Computed values

We ran PBEsol on KNaMg₂P₂ in P4mm and found that its volume is 23 Å3/atom.

When L12 MnNi₃ (-2% axial strain in the [001] direction) is calculated with PBEsol, the volume is 11 Å3/atom. Experimentally, unstrained MnNi3 (Pm-3m) has a volume of 11.60 Å³/atom (diffraction).

We ran rVV10 on lead oxalate in C2/c and found that its volume is 13 Å3/atom.

When Al₅P₃BiSb in R3m is calculated with HSE06, the volume is 24 Å3/atom.

When Pd₂NiSn in Fm-3m is calculated with PBEsol, the volume is 15 Å3/atom.

When barium zincate in P3₁21 is calculated with r2SCAN, the volume is 17 Å3/atom. In experiments on BaZnO2 (P3121), the volume is 17.00 Å³/atom (diffraction).

We ran r²SCAN+D3(BJ) on Ti₃InO in Cmmm and found that its volume is 15 Å3/atom.

We ran PET-MAD-S 1.6+D3(BJ) (machine-learned potential) on Cs2RbTlF4 in P2/m and found that its volume is 24 Å3/atom.

When Zn2SeTe in R-3m is calculated with PET-MAD-S 1.6 (machine-learned potential), the volume is 21 Å3/atom.

We ran MACE-MPA-0 (machine-learned potential) on MgLu₂HfO₆ in R3 and found that its volume is 13 Å3/atom.

We ran SG4 on BaSrTe₂ in R-3m and found that its volume is 39 Å3/atom.

When RbLaSnBr₆ in P312 (+1% (11-20) biaxial strain) is calculated with r2SCAN, the volume is 42 Å3/atom.

We ran PBEsol on AgHfSb in P4/nmm and found that its volume is 22 Å3/atom.

We ran HSE06 on MgZr₃ in I4/mmm and found that its volume is 22 Å3/atom.

When β-cristobalite silica in I-42d is calculated with TM, the volume is 14 Å3/atom. Experimentally, SiO2 (P3221) has a volume of 12.58 Å³/atom (298 K, diffraction).

We ran vdW-DF2 on K₂MgTiTe₄ in I-42m and found that its volume is 37 Å3/atom.